Computed values

Ta7Ni3O20 in Cmm2 / r²SCAN (remark: the magnetic order is undecided) / net magnetic moment μ: 0.17 Bohr magnetons per atom
rhombohedral CrCl3 / r2SCAN+rVV10 (remark: the magnetic order is undecided) / net magnetic moment μ: 0.75 Bohr magnetons per atom [experiment: saturation moment per atom 0.75 μB (rhombohedral low-temperature phase, in a saturating field, 2 K, magnetization)]
Cu2ThP2 in P-3m1 / r2SCAN+rVV10 / net magnetic moment μ: 0.00 Bohr magnetons per atom
stannite CdAg2GeSe4 in I-42m / r2SCAN+rVV10 / net magnetic moment μ: 0.00 Bohr magnetons per atom
V2SrRb2O6 in I4/mmm / r²SCAN / net magnetic moment μ: 0.00 Bohr magnetons per atom
Sn5O25As6 in R-3 / r²SCAN / net magnetic moment μ: 0.00 Bohr magnetons per atom
Ni3(BO3)2 in Pnnm / r2SCAN+U / net magnetic moment μ: 0.00 Bohr magnetons per atom
W3VNi4O16 in C2 / r²SCAN (remark: the magnetic order is undecided) / net magnetic moment μ: 0.04 Bohr magnetons per atom